Computed values

When a nanosheet of LaH2I [P-3m1] (2-layer) is calculated with MS-PBEl, the computed minimum direct band gap is 2.989 eV.

When the Ti2Pd2GaBi(110) surface [I-42d] (8.6-Å-thick slab) is calculated with r²SCAN (remark: doubtful: the gap is so narrow that the bands may be crossed or inverted), the computed minimum direct band gap is 0.092 eV.

When a sheet of GeI2 [R-3m] (1 layer) is calculated with r2SCAN+rVV10, the computed minimum direct band gap is 2.765 eV. When bulk GeI2 (P-3m1) is measured, the band gap is 2.59 eV (optical measurement).

We ran HSE06 on rutile tin dioxide [P42/mnm] and found that its computed minimum direct band gap is 2.902 eV. In the lab, SnO2 (P42/mnm) shows a band gap of 3.6 eV (rutile, single crystal).

When CsScCdCl6 [P312] is calculated with PBEsol, the computed minimum direct band gap is 3.635 eV.

When the Ga2PAs(010) surface [P21/m] (5.9-Å-thick slab) is calculated with HSE06, the computed minimum direct band gap is 0.599 eV. In experiments on GaP0.5As0.5 (alloy, F-43m), the smallest direct gap is 2.04 eV (polycrystal, 1e+17 carriers per cm³, 300 K, electroreflectance).

We ran HSE06 on the InBiSe2(11-20) surface [R3m] (6.3-Å-thick slab) and found that its computed minimum direct band gap is 1.258 eV.

We ran LDA on the scheelite-type scandium vanadate(001) surface (7.9-Å-thick slab) and found that its computed minimum direct band gap is 2.508 eV. Experiment gives bulk ScVO4 (I41/amd) an optical gap of 3.49 eV (77 K, lowest band of the luminescence excitation spectrum).